{"formula": "Ba2CaRuO6", "sg": "I4/m", "case": "neutral Ca antisite on the Ba site, 30-atom simulation cell, with respect to the elemental phases", "xc": "r2SCAN", "remark": "not the ground state; doubtful: it includes the strain energy of another functional's geometry", "E_f [eV]": 0.69}
{"formula": "ZrIrIn5", "sg": "P4/mmm", "case": "neutral vacancy on the Ir sublattice, 28-atom simulation cell", "xc": "rev-vdW-DF2", "electronic density of states near the Fermi level (within about 0.4 eV) [states/eV per atom]": 0.468}
{"formula": "TiV3O8", "sg": "P1", "case": "Al at the vanadium position (site 1 of 3), 1 out of 9", "xc": "HSE06", "remark": "doubtful: the cell isn't fully relaxed", "ΔE_sub [eV]": -0.46}
{"formula": "Cu2TlAlS4", "sg": "I-4", "xc": "PBEsol", "elastic stiffness coefficient c44 [GPa]": 38.56, "maximum zone-centre phonon frequency ω_max of the modelled cell [cm^-1]": 412.2, "isotropic Poisson ratio (VRH)": 0.340, "polycrystalline longitudinal sound velocity [km s⁻¹]": 4.715, "transverse acoustic velocity vT in polycrystalline form [km s⁻¹]": 2.322, "θD^el [K]": 286.8}
{"formula": "Rb2SbF5", "sg": "Cmcm", "case": "(001) surface, 13.6 Å film", "xc": "r2SCAN", "avg. NN distance rNN [angstrom]": 2.239, "geometric slab thickness excluding atomic radii [angstrom]": 12.56, "shortest interatomic distance [angstrom]": 1.965}
{"formula": "Sc5Ni4Zn(110)", "sg": "P4/mmm", "case": "4.5 Å thin film", "xc": "PBEsol", "workfunction [eV]": 3.38}
{"formula": "TeSe2", "sg": "C2/m", "case": "2D slab, 2 monolayers", "xc": "PET-MAD-S 1.6+D3(BJ) (machine-learned potential)", "cleaving energy [J/m^2]": 0.38}
{"formula": "Hf5VRu4(101)", "sg": "P4/mmm", "case": "12.6 Å thin film", "xc": "HSE06", "remark": "not the ground state; doubtful: it includes the strain energy of another functional's geometry", "surface energy γ [J/m^2]": 2.83}
{"formula": "Sn5BiSe6(010)", "sg": "C2/m", "case": "12.4 Å thin film", "xc": "HSE12", "computed band gap [eV]": 0.00}
{"formula": "ZrTa2Ir9", "sg": "P4/mmm", "case": "neutral vacancy on the Ir sublattice (site 2 of 4), 24-atom simulation cell", "xc": "OFR2", "electronic density of states near the Fermi level (within about 0.4 eV) [states/eV per atom]": 0.623}
{"formula": "SbSe2", "sg": "P-3m1", "case": "2D slab, 2 monolayers", "xc": "r2SCAN+D3(BJ)", "workfunction [eV]": 5.40}
{"formula": "ordered Hf0.2Ti0.8N", "sg": "I4/mmm", "case": "Bi at the Hf position, 1 out of 5", "xc": "LDA", "remark": "doubtful: it includes the strain energy of another functional's geometry", "ΔE_sub [eV]": 9.52}
{"formula": "SrIrZnSn(11-20)", "sg": "R3m", "case": "8.8 Å thin film", "xc": "r2SCAN", "avg. NN distance rNN [angstrom]": 2.690, "geometric slab thickness excluding atomic radii [angstrom]": 6.892, "shortest interatomic distance [angstrom]": 2.481}
{"formula": "NaIn2I3(001)", "sg": "Immm", "case": "7.2 Å thin film", "xc": "r2SCAN", "electron affinity χ [eV]": 3.45}
{"formula": "KCdSbCl6", "sg": "P312", "xc": "r2SCAN", "computed band gap [eV]": 3.75}
{"formula": "Ba3Se2Po", "sg": "P-3m1", "xc": "PET-MAD-S 1.6+D3(BJ) (machine-learned potential)", "elastic stiffness coefficient c44 [GPa]": 28.70, "isotropic Poisson ratio (VRH)": 0.265, "polycrystalline longitudinal sound velocity [km s⁻¹]": 3.444, "transverse acoustic velocity vT in polycrystalline form [km s⁻¹]": 1.948, "θD^el [K]": 190.8}
{"formula": "CoCu", "sg": "R-3m", "xc": "HISS", "remark": "doubtful: the cells may be in different spin or electronic states, so their differences needn't come from the stated change", "electronic density of states near the Fermi level (within about 0.2 eV) [states/eV per atom]": 0.314, "spin polarisation in the vicinity of the Fermi level [%]": -35.22}
{"formula": "magnesium hafnate (MgHfO3)", "sg": "R-3", "xc": "HSE06", "remark": "doubtful: two programs disagree under PBEsol", "electron band mass [m₀]": 1.82}
{"formula": "Fe5Sb4", "sg": "Imm2", "xc": "r2SCAN", "cell volume per atom [Å³ per atom]": 17.4}
{"formula": "Ag3PS4", "sg": "Pmn21", "case": "C substituting for P, 1 in 4", "experiment": "undoped Ag3PS4 (Pmn21): optical gap = 2.43 eV (at room temperature, by diffuse reflectance)", "xc": "HSE06", "computed largest gap near EF [eV]": 2.095, "computed energy of the lowest unoccupied state relative to the highest occupied state [eV]": 0.000}
{"formula": "Hf6CoPd2(010)", "sg": "Amm2", "case": "13.7 Å thin film", "xc": "HSE06", "workfunction [eV]": 4.26}
{"formula": "simple cubic polonium(110)", "case": "11.7 Å thin film", "xc": "HSE06", "workfunction [eV]": 4.54}
{"formula": "RaMn2O3", "sg": "C2/m", "case": "neutral F at an interstitial site, 36-atom simulation cell", "xc": "vdW-DF2", "net μ_spin per cell [μ_B]": 0.999, "maximum local spin moment [μ_B]": 4.222}
{"formula": "KNa2VO4", "case": "thin (100)-oriented layer, with a thickness of about 14 Å, orientation given in the ordered crystal's own axes", "xc": "LDA", "computed direct band gap [eV]": 3.283}
{"formula": "SrMgAgZn(11-20)", "sg": "R3m", "case": "4.7 Å thin film", "xc": "PBEsol", "workfunction [eV]": 3.17}
{"formula": "HfTa2WC4", "sg": "P2/m", "xc": "r2SCAN", "electronic density of states near the Fermi level (within about 0.4 eV) [states/eV per atom]": 0.304}
{"formula": "Y2Pt2Sn(100)", "sg": "P4/mbm", "case": "3.8 Å thin film", "xc": "HISS+SOC", "computed band gap [eV]": 0.00}
{"formula": "ordered Mg0.6Hg0.4Se(100)", "sg": "I-4m2", "case": "6.4 Å thin film", "xc": "r2SCAN", "surface energy γ [J/m^2]": 0.41}
{"formula": "GaAl2N3", "sg": "Cc", "xc": "WC", "remark": "doubtful: it includes the strain energy of another functional's geometry", "formation energy per atom [eV per atom]": -1.13}
{"formula": "CaYNi2As2", "sg": "P-3m1", "case": "Sb at the As position, x_Sb = 12.5%", "xc": "PBEsol", "electronic density of states near the Fermi level (within about 0.4 eV) [states/eV per atom]": 0.558}
{"formula": "ScBiSb2S3Te3", "sg": "Pm", "xc": "HSE06+D3", "cell volume per atom [Å³ per atom]": 28.8}
{"formula": "Ru4Ni3", "case": "(100) film, about 8 Å thick ({221} on the underlying cubic axes)", "xc": "HISS", "electronic density of states near the Fermi level (within about 0.2 eV) [states/eV per atom]": 0.834}